First-principles data

Formula	Space group	System	Theory	Remark	Result	experimental value
hexagonal InGaO3	P63/mmc	uniaxially strained by -2.25% along [11-20]	mTASK	-	calculated E_gap 3.3 eV	unstrained InGaO3 (β-Ga2O3 type, C2/m): band gap = 3.3 eV (approximate)
Cu1 Ta2 W1	Fm-3m	-	DFT-PBEsol	-	bulk modulus 225 GPa	-
Au1 O3 V1	Cm	-	LDA+U	-	calculated direct gap Eg,dir 1.578 eV	-
Hf1 S4 Se2 Sn2	Cm	(001) in-plane biaxial strain of +1.2%	rVV10	-	mean atomic volume 25 Å³/atom	-
BaAg2P2	I4/mmm	-	AM05	-	electronic density of states near the Fermi level (within about 0.2 eV) 0.323 states/eV per atom	-
Ba2CdB2O6	C2/m	+3% uniaxial strain along [010], other dimensions held	r2SCAN+rVV10	-	energy relative to the unstrained structure 7.935 meV atom⁻¹; uniaxial stress (tension positive) 6.106 GPa	-
Ca1 O6 Pt1 Sr1 Ti1	I-4	-	LAK	doubtful: it includes the strain energy of another functional's geometry	ΔH_mix relative to Sr2TiPtO6 (I4/m) and Ca2TiPtO6 (I4/m) 6.027 meV atom⁻¹	-
Ga1 In5 N6	P31m	-	DFT-HSE06	-	calculated direct gap Eg,dir 1.008 eV	-
alpha-quartz germanium dioxide	P3121	(0001) in-plane biaxial strain of +1.5%	r2SCAN+D3(BJ)	-	static dielectric constant 6	unstrained GeO2 (P42/mnm): static permittivity = 14.5 (single crystal, in the basal plane, infrared reflectance)
TiTaNbRh	F-43m	-	DFT-PBEsol	doubtful: two programs disagree under PBEsol	λ 0.375	-
Pb4 Se4 Sn1 Te1	R3m	-	DFT-r2SCAN	doubtful: it includes the strain energy of another functional's geometry	formation energy per atom -0.6 eV atom⁻¹	-
Sc1 Zn2	P-62m	-	DFT (LDA)	doubtful: it includes the strain energy of another functional's geometry	formation energy per atom -0.4 eV atom⁻¹	-
Ir2 Mg4 Sc3 Y1	Amm2	-	DFT-PBEsol	without LO-TO splitting	maximum zone-center phonon frequency (no LO-TO splitting) 258 cm⁻¹	-
CaAg3Ga	I4mm	-	PBEsol+U	-	electronic density of states near the Fermi level (within about 0.2 eV) 0.426 states/eV per atom	-
Bi1 S6 Sb2 Sc1	R3m	-	HSE06+D3(BJ)	-	wavenumber of the lowest-lying optical phonon at the Brillouin zone centre (negative if imaginary) 23.77 cm⁻¹	-
Al1 Ga2 Sb3	C2221	-	DFT-r2SCAN	-	mean atomic volume 29 Å³/atom	-
Ir1 Ni1 Sc1 Y1	F-43m	-	SevenNet-l3i5 (machine-learned potential)	-	wavenumber of the lowest-lying optical phonon at the Brillouin zone centre (negative if imaginary) 83.68 cm⁻¹	-
Cs3 Na2 P2 Rb1	P3m1	-	DFT-PBEsol	-	calculated E_gap 0.4 eV	-
Al1 Ga1 In2 P4	P3m1	6 GPa	GFN1-xTB (tight binding)	-	wavenumber of the lowest-lying optical phonon at the Brillouin zone centre (negative if imaginary) 28.88 cm⁻¹	-
Al5 As1 Sb4	R3m	uniaxially strained by +3% along [1-100]	DFT-HSE06	-	mean atomic volume 28 Å³/atom	-
Cd1 S7 Zn6	R3m	sheared by +1.8% between the [11-20] and [0001] axes	Stillinger-Weber (force field)	-	wavenumber of the lowest-lying optical phonon at the Brillouin zone centre (negative if imaginary) 31.82 cm⁻¹	-
Al1 C2 N2 Zr3	P3m1	-	HISS+SOC	-	calculated E_gap 0.0 eV	-
CrNi2	Cmcm	-	DFT-r2SCAN	-	electronic density of states near the Fermi level (within about 0.2 eV) 0.749 states/eV per atom	-
Al1 Cu1 Ga1	F-43m	-	DFT-PBEsol	-	electron-phonon resistivity at 300 K 5 μΩ-cm	-
K3Na2AgTe3	Amm2	-	DFT-r2SCAN	-	average electron effective mass 0.20 m_e	-
La1 Na1 O1 Te1	P4/nmm	-	DFT-HSE06	-	mean atomic volume 24 Å³/atom	-
Mo3 Nb1 S2 Se6	P3m1	-	rVV10	without LO-TO splitting	maximum zone-center phonon frequency (no LO-TO splitting) 401 cm⁻¹	-
LiCl3	R-3m	-	DFT-PBEsol	-	formation energy per atom -0.9 eV atom⁻¹	-
Pd2Mg3	P-3m1	-	SG4	-	mean atomic volume 19 Å³/atom	-
CdHgSe2	Pmn21	-	r2SCAN+D3(BJ)	-	mean atomic volume 29 Å³/atom	-
Ag1 Bi2 O6 Ru1	R3	-	DFT-PBEsol	-	wavenumber of the lowest-lying optical phonon at the Brillouin zone centre (negative if imaginary) 33.16 cm⁻¹	-
Mn3V2O8 (manganese orthovanadate)	P-1	-	DFT-r2SCAN	-	formation energy per atom -2.3 eV atom⁻¹	-